crystal  space group  system  functional  remark  volume [Å³/atom]  expt.
monoclinic W2MoGeSi5  #8  -  LAK  -  13.8  -
galena (lead sulfide)  #225  -  AM05  -  26.4  volume = 26.06 Å³/atom (250 K, diffraction)
trigonal hafnium oxide (HfO2)  #164  -  PBE+D3(BJ)  -  13.9  HfO2 (P21/c): volume = 11.53 Å³/atom (diffraction)
TlAlAs2  P4/mmm  at 3 GPa  PET-MAD-S 1.6 (machine-learned potential)  -  21.3  -
ScBiO2S  I4mm  -  MACE-MPA-0 (machine-learned potential)  -  15.9  -
cubic SnGe5N8  #216  +0.8% uniaxial strain along [001]  PET-MAD-S 1.6 (machine-learned potential)  -  10.5  -
hexagonal Pt2Sn  #194  at 20 GPa  DFT (PBEsol)  -  15.5  -
L12 HfRh3  -  -2.4% biaxial strain in the (001) plane  DFT (PBEsol)  -  14.4  unstrained HfRh3 (Pm-3m): volume = 14.96 Å³/atom (diffraction)
Na2Si2O5  Ccc2  -  DFT (PBE)  -  14.2  Na2Si2O5 (P21/c): volume = 12.80 Å³/atom (diffraction)
tetragonal barium titanate  #99  -1% uniaxial strain along [100]  rigid-ion Morse (force field)  doubtful  12.8  unstrained BaTiO3 (P4mm): volume = 12.86 Å³/atom (diffraction)
monoclinic VTaNbC3  #8  -  PET-OMat-S (machine-learned potential)  -  10.6  -
trigonal TiHf3Se4Te4  #156  -  PBE+D3(BJ)  -  25.5  -
tetragonal TaMoCo6  #123  -  PET-OMat-S (machine-learned potential)  -  11.8  -
BiPO4  Pbcn  -  DFT (r2SCAN)  -  12.2  BiPO4 (P21/m): volume = 13.44 Å³/atom (diffraction)
tetragonal niobium digermanide (NbGe2)  #139  at 9 GPa  PET-OMat-S (machine-learned potential)  -  15.7  -
tetragonal Ba2TiSnO6  #123  +1.5% biaxial strain in the (001) plane  DFT (PBE)  -  14.2  -
hexagonal PdNi2  #194  -  DFT (PBE)  -  12.8  -
rhombohedral CaMnF2I2  #166  -  DFT (PBE)  -  34.1  -
NiAgCu2In2  P-6m2  at 3 GPa  DFT (PBE)  -  15.8  -
tetragonal K2BrCl  #123  -  PET-MAD-S 1.6 (machine-learned potential)  -  29.2  -
orthorhombic Ti2NbVN4  #47  -3% biaxial strain in the (001) plane  DFT (PBEsol)  -  9.1  -
trigonal ZrNb3Mo2N6  #156  -  DFT (PBE)  -  10.9  -
tetragonal TaTiC2  #123  at 10 GPa  MACE-MPA-0 (machine-learned potential)  -  10.4  -
cubic CoNi  #227  -  DFT (PBEsol)  -  10.3  -
rock-salt lutetium monotelluride  -  -  DFT (PBE)  -  27.6  volume = 26.48 Å³/atom (diffraction)
CuP2SbSe6  C2  -  r²SCAN+D3(BJ)  -  24.4  -
ZrTiO4  Pc  -0.75% uniaxial strain along [100]  DFT (PBEsol)  -  10.8  -
monoclinic GaAl2BN4  #6  -  PET-OMat-S (machine-learned potential)  -  9.7  -
monoclinic W4Mo  #12  +0.8% biaxial strain in the (100) plane  EAM (force field)  -  16.0  -
orthorhombic CaYAl8  #65  -  DFT (LDA)  -  19.5  -
OsTcO6  P4/mmm  -  optB88-vdW  -  13.4  -
orthorhombic Sn2AsF  #31  -  rev-vdW-DF2  -  25.4  -